CsRbAgBi in Ama2, No. 40 / PET-MAD-S 1.6 (machine-learned potential) / volume: 41.9 A^3/atom
AgHgSI in Pmma, +2.4% biaxial strain in the (001) plane, other dimensions held / DFT (LDA) / calculated energy band gap: 1.06 eV
beta-ZrSi in Cmcm, No. 63, -3% uniaxial strain along [001] / WC / calculated energy band gap: 0.00 eV; vs measured: unstrained ZrSi (B27, Pnma): band gap = 0 eV (metallic, no gap)
ordered NbMo<sub>0.5</sub>W<sub>0.5</sub>S<sub>3</sub>Se in P1, No. 1, -2% biaxial strain in the (001) plane / rev-vdW-DF2 / volume: 18.4 A^3/atom
As4GeS8 in F-43m, at 3 GPa / DFT-HSE06 / volume: 21.2 A^3/atom
Hf4InGe in Cmmm / DFT-r2SCAN / formation energy from the elements: -0.28 eV/atom
ordered SrTe<sub>0.25</sub>Se<sub>0.75</sub> in P4/mmm, No. 123 / SevenNet-0 (machine-learned potential) / volume: 33.1 A^3/atom
Ta<sub>4</sub>MoSe<sub>10</sub> in Cm, No. 8 / BEEF-vdW / DOS near E<sub>F</sub> (about ±0.4 eV): 0.493 states/eV per atom
SrLaCd2Si2 in Pmma / SevenNet-l3i5 (machine-learned potential) / Voigt–Reuss–Hill shear modulus: 20.72 GPa / VRH-averaged elastic modulus E: 53.93 GPa / ν (Hill average): 0.301 / polycrystalline longitudinal elastic wave velocity v<sub>l</sub>: 3.652 km s⁻¹ / aggregate shear-wave velocity V<sub>S</sub>: 1.949 km s⁻¹ / Debye temperature derived from elastic moduli: 219.5 K
LuScSi in I4/mmm, No. 139 / DFT-PBEsol / formation energy from the elements: -0.65 eV/atom
TaAu3 in Pm-3m / WC / formation energy from the elements: 0.27 eV/atom
Li<sub>2</sub>Bi<sub>2</sub>O<sub>2</sub>SSe in P4mm, No. 99 / SevenNet-l3i5+D3(BJ) (machine-learned potential) / Voigt–Reuss–Hill shear modulus: 30.14 GPa / VRH-averaged elastic modulus E: 79.51 GPa / C11: 133.6 GPa / C12: 60.94 GPa / C13: 48.18 GPa / C33: 92.53 GPa
Ta<sub>2</sub>MoTe<sub>6</sub> in C2/m, No. 12 / vdW-DF2 / formation energy from the elements: -0.20 eV/atom
ordered Al<sub>0.75</sub>Ga<sub>0.25</sub>O in C2, No. 5, +1% biaxial strain in the (001) plane / DFT-PBEsol / calculated minimum vertical band gap: 2.575 eV
Co5In2Ni in R3m, +2% biaxial strain in the (10-10) plane, other dimensions held / DFT-PBEsol / calculated energy band gap: 0.00 eV
UNi<sub>2</sub>Si<sub>2</sub> in P4/nmm, No. 129 / MACE-MPA-0 (machine-learned potential) (remark: not the ground state; without LO-TO splitting) / highest optical phonon frequency at Γ: 346 cm^-1
monoclinic ZrO<sub>2</sub>, +1.5% shear strain between [010] and [100] / evGW@r²SCAN / calculated minimum vertical band gap: 5.918 eV; vs measured: unstrained ZrO2 (monoclinic, P21/c): smallest direct gap = 5.3 eV (electron energy loss spectroscopy)
OsTlBr6 in R-3m, +1.5% uniaxial strain along [11-20] / SevenNet-0 (machine-learned potential) / strain-induced change in total energy: 0.092 meV per atom / uniaxial stress (tension positive): 0.057 GPa
PtAuAg<sub>2</sub> in R-3m, No. 166 / EAM (force field) (remark: without LO-TO splitting) / highest optical phonon frequency at Γ: 167 cm^-1
Ta2O5 in C2/m, -1.5% biaxial strain in the (010) plane / HSE06+BSE / binding energy E<sub>bind</sub> of the lowest momentum-direct exciton: 0.735 eV / lowest dipole-allowed exciton energy: 4.129 eV / index of refraction at 589 nm (excitons included): 2.076; vs measured: unstrained Ta2O5 (phase not stated): refractive index = 2.27 (at 488 nm)
Cd<sub>2</sub>Zn<sub>5</sub>S<sub>7</sub> in R3m, No. 160 / DFT-r2SCAN / volume: 21.2 A^3/atom
Gd2MoO2 in I4/mmm / DFT-PBEsol / magnetic moment per atom: 3.57 μB per atom
Al<sub>8</sub>NAs<sub>4</sub>Sb<sub>3</sub> in R3m, No. 160 / DFT-PBEsol / formation energy from the elements: -0.21 eV/atom
W<sub>6</sub>Ni<sub>7</sub> in R-3m, No. 166, +1.5% biaxial strain in the (0001) plane / MEAM (force field) / volume: 13.0 A^3/atom
ScTiCu<sub>4</sub>Ga<sub>2</sub> in P4/mmm, No. 123 / DFT-PBEsol / formation energy from the elements: -0.15 eV/atom
Ni<sub>3</sub>Au<sub>8</sub> in C2/m, No. 12 / DFT-r2SCAN / average Ni-site bond length (12 nearest neighbors): 2.803 Å
MgSc3O in Cmmm / LAK / calculated energy band gap: 0.00 eV
C<sub>10</sub>H<sub>6</sub>O<sub>6</sub> in C2/c, No. 15, at 6 GPa / HSE06+D3(BJ) / volume: 8.1 A^3/atom; vs measured: C10H6O6 (C2/c) at ambient pressure: volume = 10.47 Å³/atom (296 K, diffraction)
Be2IrZnO6 in R-3 / MACE-MPA-0 (machine-learned potential) (remark: without LO-TO splitting) / highest optical phonon frequency at Γ: 816 cm^-1
In<sub>4</sub>SnSe<sub>4</sub> in Pa-3, No. 205 / rev-vdW-DF2 / hole conductivity effective mass (directional harmonic mean): 0.279 m_0
Zr<sub>5</sub>Mo<sub>2</sub> in I4/mmm, No. 139, on the lattice of Nb5Mo2 / HSE03 / DOS near E<sub>F</sub> (about ±0.2 eV): 1.171 states/eV per atom
C<sub>6</sub>Al<sub>2</sub>Cl<sub>10</sub>N<sub>2</sub>S<sub>4</sub> in P-1, No. 2, -1% uniaxial strain along [001] / HSE06+D3 / calculated energy band gap: 1.50 eV